First-principles data

| formula | space group | functional | remark | result | experiment |
|---|---|---|---|---|---|
| KFeO$_2$ | Pbca | DFT (PBE) | - | Fe spin moment 3.20 μB | ordered moment 3.91 μB (for Fe) |
| Fe$_4$O$_5$ | Cmcm | RPBE | - | Fe spin moment 3.48 μB; O spin moment 0.16 μB | - |
| Fe3Al2Si4 | Cmcm | AM05 | - | Fe spin moment 0.00 μB | - |
| RbFeMo$_2$O$_8$ | P$\bar{3}$m1 | RPBE | - | Fe spin moment 3.84 μB | RbFeMo2O8 (P-3): ordered moment 3.9 μB (for Fe) |
| filled skutterudite LaFe$_4$Sb$_{12}$ | - | rev-vdW-DF2 | - | Fe spin moment 0.29 μB | - |
| cubic FeV$_2$O$_4$ | - | PBE+U | - | Fe spin moment 3.29 μB; V spin moment 1.53 μB | ordered moment 0.85 μB (spinel, for V) |
| gillespite (BaFeSi$_4$O$_{10}$) | - | PBE+U | - | Fe spin moment 3.40 μB | - |
| YFe$_3$ | R$\bar{3}$m | r2SCAN meta-GGA | - | Fe spin moment 2.71 μB | ordered moment 1.77 μB (polycrystal, for Fe, 2 K, mean over Fe sites) |
| marcasite FeTe2 | Pnnm | vdW-DF2 | - | Fe spin moment 0.00 μB | - |
| andradite garnet Ca$_3$Fe$_2$Si$_3$O$_{12}$ | - | vdW-DF3-opt2 | - | Fe spin moment 3.83 μB | - |
| PbFe$_{12}$O$_{19}$ | P6$_3$/mmc | r2SCAN+D3 | D3 may have made this false | Fe spin moment 3.82 μB; O spin moment 0.42 μB | - |
| D03 Fe$_3$Si | - | DFT (PBE) | - | Fe spin moment 2.53 μB | ordered moment 1.35 μB (DO3 ordered, for Fe, polarized neutron diffraction) |
| berthierite (FeSb$_2$S$_4$) | Pnma | revPBE+D3 | D3 may have made this false | Fe spin moment 2.91 μB | - |
| orthorhombic LaFeO$_3$ | Pnma | PBE+D3 | - | Fe spin moment 3.54 μB | ordered moment 4.6 μB (orthorhombic perovskite, for Fe) |
| rutile FeF$_2$ | P4$_2$/mnm | HSE06 hybrid DFT | - | Fe spin moment 3.45 μB | ordered moment 4 μB (for Fe, 23 K) |
| FeSi2 | Cmce | HSEsol | - | Fe spin moment 0.00 μB | - |
| Fe2BP3O12 | P63/m | rev-vdW-DF2 | - | Fe spin moment 3.75 μB | - |
| triphylite (LiFePO$_4$) | - | HSEsol | - | Fe spin moment 3.43 μB | ordered moment 3.8 μB (olivine, for Fe, neutron diffraction) |
| ferberite (FeWO$_4$) | P2/c | B3LYP | - | Fe spin moment 3.40 μB | ordered moment 4.75 μB (for Fe, at 30 K, by neutron diffraction, on a powder) |
| CaFeSi$_2$O$_6$ hedenbergite | - | r2SCAN+U | - | Fe spin moment 3.48 μB | - |
| α-Fe2O3 | R-3c | LAK | - | Fe spin moment 3.83 μB | ordered moment 5 μB (α, corundum, for Fe) |
| schreibersite (Fe$_3$P) | - | B3LYP | - | Fe spin moment 2.98 μB | ordered moment 2.12 μB (Fe3P type, for Fe, Fe(I) site, neutron diffraction) |
| Fe7C3 | Pnma | optB86b-vdW | - | Fe spin moment 1.82 μB | - |
| FeAl | Pm$\bar{3}$m | revPBE+D3 | - | Fe spin moment 0.70 μB | ordered moment 0 μB (for Fe) |